Computed values

Q: What does HSEsol give for CBr3F3Ge (No. 12)?
A: The theoretical min. direct gap is 4.843 eV and the hole conductivity effective mass (directional harmonic mean) is 2.129 m_0.

Task: estimate the DFT (r2SCAN) result for Pu2O3 (P-3m1) (+1.2% uniaxial strain along [11-20]).
Answer: largest local spin magnetic moment μ_spin 4.330 μB, strain energy Es 0.833 meV atom⁻¹ and uniaxial stress (+ tensile, − compressive) 1.579 GPa
Measurements on unstrained Pu2O3 (P-3m1) find an ordered moment of 0.6 μB (powder, for Pu, neutron diffraction below the Neel temperature of 19 K).

Q: What does CHGNet 0.3.0 (machine-learned potential) give for B2 ErZn (Pm-3m)?
A: The V/N is 22 Å³/atom.

Task: estimate the PET-OMat-S (machine-learned potential) result for NiAuSn8 (No. 21).
Answer: V/N 25 Å³/atom

Q: What does DFT (r2SCAN) give for In2Si2O7 (P21/m)?
A: The min. In–1NN distance is 2.126 angstrom and the largest In–ligand distance in the first coordination shell is 2.522 angstrom.

Q: What does PET-OMat-S (machine-learned potential) give for WRh4Al3 (I4/mmm)?
A: The enthalpy of formation is -0.7 eV atom⁻¹.

Q: What does RPA@r2SCAN give for CaInSn4 (Immm)?
A: The enthalpy of formation is -0.2 eV atom⁻¹.

Q: What does r2SCAN+D3(BJ) give for C6H5NO2 (No. 2) (at a pressure of 2 GPa) (remark: doubtful: two programs disagree under rVV10)?
A: The theoretical energy band gap is 3.3 eV.